Computed values

Calculations on rock salt LaP with PBEsol (remark: without LO-TO splitting) yield a top zone-centre optical mode of 169 1/cm.
With rev-vdW-DF2, we obtain for rhombohedral FeCl2 (space group R-3m, No. 166) a mean atomic volume of 20.4 Å³ per atom. In the lab, FeCl2 (R-3m) shows a volume of 21.91 Å³/atom (diffraction).